First-principles data

1. Cs₂HgTe₂ in Pbam, on the lattice of Cs2HgSe2: GGA-PBEsol calculated minimum direct band gap 1.778 eV
2. SnSO5 in Pnma: HSE calculated minimum direct band gap 2.022 eV
3. moissanite-6H (SiC), +2% biaxial strain in the (0001) plane: HSE06@PBE calculated minimum direct band gap 4.143 eV; vs experimental value: unstrained SiC (3C, F-43m): smallest direct gap = 6.0 eV (298 K)
4. BaGeF₆ in R-3m: PW91 calculated minimum direct band gap 5.559 eV
5. Cs2SnBr2I4 in Imm2, +1.6% uniaxial strain along [001]: HSE06@PBE calculated minimum direct band gap 1.244 eV; vs experimental value: Cs2SnBr2I4 (alloy, Fm-3m): band gap = 1.4 eV (film, from diffuse reflectance spectra)
6. MgGeO3 in Cm: GGA-PBEsol calculated minimum direct band gap 0.339 eV; vs experimental value: MgGeO3 (Pbca): optical gap = 5.68 eV (polycrystal, 295 K, diffuse reflectance)
7. tetragonal PbTiO₃, +3.6% biaxial strain in the (100) plane: MS2 calculated minimum direct band gap 2.733 eV
8. LiTl₂InF₆ in Fm-3m, +1% uniaxial strain along [001]: vdW-DF2 calculated minimum direct band gap 3.938 eV
9. NaBeAs in P6₃/mmc: GW (G0W0@PBEsol) calculated minimum direct band gap 2.155 eV
10. K₂PbSnCl₆ in P4/mmm: PBE+SOC calculated minimum direct band gap 0.589 eV
11. ordered Cs₀.₅K₀.₅PbCl₃ in P4/mmm: HSE06@PBE calculated minimum direct band gap 2.518 eV
12. PbSiC2 in P-4m2: r²SCAN calculated minimum direct band gap 1.315 eV
13. HfO₂ in P4₂/nmc, at 9 GPa: HSE06@PBE calculated minimum direct band gap 6.630 eV; vs experimental value: HfO2 (phase not stated) at ambient pressure: smallest direct gap = 5.9 eV
14. zinc-blende InP in F-43m: GW (G0W0@LDA) calculated minimum direct band gap 1.004 eV; vs experimental value: band gap = 1.35 eV (cubic (-43m))
15. wurtzite BP: HSE06@PBE calculated minimum direct band gap 3.600 eV; vs experimental value: BP (F-43m): smallest direct gap = 4.25 eV (film, photo- and electroreflectance)
16. ordered Mg₀.₅Zn₀.₅SnO₃ in R3: HSE03 calculated minimum direct band gap 3.424 eV